Calculated properties

## orthorhombic SiS2, uniaxial strain ε = -3% along [100]
DD-RSH-CAM results
calculated energy gap: 5.08 eV

## PbO [I4/m]
GLLB-SC results
calculated energy gap: 3.00 eV
measured: PbO (tetragonal alpha-PbO (litharge), P4/nmm): band gap = 1.8 eV (single crystal, reflectivity)